First-principles data

r²SCAN+rVV10 gives CuGeAsTe (space group P2/m) a G-modulus of 20 GPa and a Young's modulus of 53 GPa.
r²SCAN+U+rVV10 gives monoclinic NiTc₂O₈ (space group C2/m) a G-modulus of 14 GPa and a Young's modulus of 36 GPa.
r²SCAN gives monoclinic Hf₅TaPt₆In₄Sb₂ (space group C2) a G-modulus of 54 GPa and a Young's modulus of 144 GPa.
r²SCAN predicts that chalcopyrite LiInSe₂ has a G-modulus of 15 GPa and a Young's modulus of 39 GPa.
r²SCAN+rVV10 gives hexagonal CsNi₃In₅ (space group P6/mmm) a G-modulus of 23 GPa and a Young's modulus of 58 GPa.
r²SCAN predicts that monoclinic CaLa₇Bi₇TeO₃₂ (space group P2) has a G-modulus of 51 GPa and a Young's modulus of 134 GPa.
r²SCAN predicts that orthorhombic FeNi₂Zn (space group Pmma) has a G-modulus of 66 GPa and a Young's modulus of 176 GPa.
r²SCAN gives LiMgZnBeScSe5 (space group P1) a G-modulus of 30 GPa and a Young's modulus of 75 GPa.
r²SCAN predicts that La2Mn3RhP4 (space group P-4m2) has a G-modulus of 33 GPa and a Young's modulus of 87 GPa.
r²SCAN+rVV10 gives trigonal Nb₂CSe₂ (space group P3m1) a G-modulus of 51 GPa and a Young's modulus of 124 GPa.
r²SCAN predicts that KZnSiO2(BO3) (space group P212121) has a G-modulus of 19 GPa and a Young's modulus of 50 GPa.
r²SCAN+rVV10 predicts that tetragonal Zr₂CuSi₂PSe (space group P4/nmm) has a G-modulus of 81 GPa and a Young's modulus of 198 GPa.
r²SCAN predicts that orthorhombic Zr₆CuSi₈S₄ (space group Cmcm) has a G-modulus of 95 GPa and a Young's modulus of 232 GPa.
r²SCAN gives monoclinic La₂CeYTi₂O₁₀ (space group Pm) a G-modulus of 56 GPa and a Young's modulus of 147 GPa.
r²SCAN gives orthorhombic Cs₄BaCaH₈ (space group Cmmm) a G-modulus of 9 GPa and a Young's modulus of 23 GPa.
r²SCAN gives monoclinic Ti₈O₁₅ (space group C2/m) a G-modulus of 62 GPa and a Young's modulus of 163 GPa.
r²SCAN+U gives rhombohedral LiNi₁₂IrO₁₄ (space group R-3) a G-modulus of 99 GPa and a Young's modulus of 255 GPa.
GGA-PBEsol predicts that tetragonal Ba₂Sc₈Ir₅Pd₃ (space group I4/mmm) has a G-modulus of 28 GPa and a Young's modulus of 73 GPa.
LDA gives trigonal Ni₂OsTe₆ (space group P-31m) a G-modulus of 24 GPa and a Young's modulus of 65 GPa.
r²SCAN gives Sr4CeO6 (space group R-3c) a G-modulus of 32 GPa and a Young's modulus of 85 GPa.
r²SCAN gives hexagonal Ni₃GaSb (space group P-6m2) a G-modulus of 70 GPa and a Young's modulus of 183 GPa.
r²SCAN+U gives pyrochlore Y2Hf2O7 (space group Fd-3m) a G-modulus of 103 GPa and a Young's modulus of 260 GPa.
r²SCAN predicts that Zr3Co4Si4 (space group Immm) has a G-modulus of 116 GPa and a Young's modulus of 284 GPa.
r²SCAN predicts that Mg2Ir2Zn (space group Immm) has a G-modulus of 44 GPa and a Young's modulus of 118 GPa.
r²SCAN gives tetragonal W₅Si₃ (space group I4/mcm) a G-modulus of 136 GPa and a Young's modulus of 353 GPa.
r²SCAN+rVV10 gives rhombohedral Ba₃TeO₆ (space group R-3) a G-modulus of 20 GPa and a Young's modulus of 55 GPa.
r²SCAN+rVV10 gives fcc La a G-modulus of 12 GPa and a Young's modulus of 32 GPa. When La (P63/mmc) is measured, the Young's modulus is 39 GPa (polycrystal, 298 K, as-cast ingot with voids and Si impurity, tensile test). When La (dhcp, P63/mmc) is measured, the shear modulus is 14.3 GPa (300 K).
r²SCAN+rVV10 gives Cs3Ca2F7 (space group P4/mmm) a G-modulus of 20 GPa and a Young's modulus of 53 GPa.
r²SCAN+rVV10 gives La9C48O8 (space group R-3m) a G-modulus of 75 GPa and a Young's modulus of 184 GPa.
r²SCAN predicts that hexagonal WNiB (space group P-62m) has a G-modulus of 176 GPa and a Young's modulus of 449 GPa.
r²SCAN+rVV10 gives monoclinic CuInSe₂ (space group P2/m) a G-modulus of 16 GPa and a Young's modulus of 41 GPa. As measured, CuInSe2 (I-42d) has a shear modulus of 21.81 GPa (polycrystal, 295 K, from pulse-echo speeds of sound). As measured, CuInSe2 (chalcopyrite, I-42d) has a Young's modulus of 68.8 GPa (ultrasound).
r²SCAN predicts that Pt3In (space group I4/mmm) (no spin) has a G-modulus of 51 GPa and a Young's modulus of 142 GPa.